- ScAg4 (I4/m): r²SCAN bulk modulus B0 103 GPa
- As2TeSe2 (R-3m): r²SCAN+rVV10 bulk modulus B0 39 GPa
- Rb2Ti(PO4)2 (P-3): r²SCAN bulk modulus B0 47 GPa
- Cs2CuBrCl6 (No. 139): r²SCAN+rVV10 bulk modulus B0 19 GPa
- LaRhS3 (No. 62): r²SCAN bulk modulus B0 100 GPa
- Y2Pd4AlSi3 (No. 115): r²SCAN bulk modulus B0 138 GPa
- ScNiRh2B (P4/mmm): r²SCAN bulk modulus B0 203 GPa
- Fe3CoAs4 (No. 6): r²SCAN bulk modulus B0 94 GPa
- NiGaCr4S8 (No. 216): r²SCAN bulk modulus B0 93 GPa
- Ru2NbIn (No. 225): r²SCAN bulk modulus B0 230 GPa
- Ti2Pd3Cu3 (R32): r²SCAN bulk modulus B0 173 GPa
- C30H24CoN4O8 (No. 2): r²SCAN+rVV10 bulk modulus B0 20 GPa
- LaMg2Au2Sn2 (R-3m): r²SCAN bulk modulus B0 74 GPa
- low-temperature clinopyroxene LiCrSi2O6: r²SCAN+U bulk modulus B0 109 GPa
- Pt8In2Sb (No. 123): r²SCAN bulk modulus B0 203 GPa
- LaMgTe2 (Amm2): r²SCAN+rVV10 bulk modulus B0 46 GPa
- Ba3In11 (No. 71): r²SCAN bulk modulus B0 37 GPa
- Mg4Pt2Zn (No. 166): r²SCAN bulk modulus B0 86 GPa
- C10H5FN2 (No. 2): r²SCAN+rVV10 bulk modulus B0 13 GPa
- lithium monouranate (No. 62): r²SCAN bulk modulus B0 80 GPa
- Ta3Nb4W2 (No. 12): r²SCAN bulk modulus B0 209 GPa
- Mg6Sn2N (Fm-3m): r²SCAN bulk modulus B0 59 GPa
- ZrCuGa5 (No. 123): r²SCAN bulk modulus B0 98 GPa
- LiEuAs (No. 62): r²SCAN bulk modulus B0 43 GPa
- Ba4Mn3ZrO12 (No. 166): r²SCAN+U bulk modulus B0 134 GPa
- CaMgSn2 (P4/mmm): r²SCAN bulk modulus B0 46 GPa
- Ca2Mn3O8 (No. 12): r²SCAN+U bulk modulus B0 144 GPa [measured: bulk modulus = 136.8 GPa (monoclinic layered, 290 K, high-pressure neutron powder diffraction)]
- AgMg2GaS4 (No. 121): r²SCAN bulk modulus B0 63 GPa
- Sr3Ir7Zn2 (No. 166): r²SCAN bulk modulus B0 161 GPa
- BaSr2Al2Sb4 (No. 12): r²SCAN+rVV10 bulk modulus B0 34 GPa
- SrAuAl4 (No. 63): r²SCAN bulk modulus B0 72 GPa
- Sr2In6Sn (P-3m1): r²SCAN bulk modulus B0 41 GPa